Calculated properties

At the DFT (PBEsol) level, AgI (silver(I) iodide) (F-43m, cubic) shows a high-frequency dielectric constant of 5.57. As measured, it has an electronic permittivity of 4.9 (zincblende).

At the HSE06 hybrid DFT level, orthorhombic perovskite terbium orthoferrite (at the r2SCAN+D4 geometry) (remark: on the structure from r²SCAN+D4) shows a high-frequency dielectric constant of 5.01. In the lab, TbFeO3 (Pnma) shows an electronic permittivity of 4.79 (orthorhombic perovskite, single crystal, along b, 300 K, infrared reflectivity fit).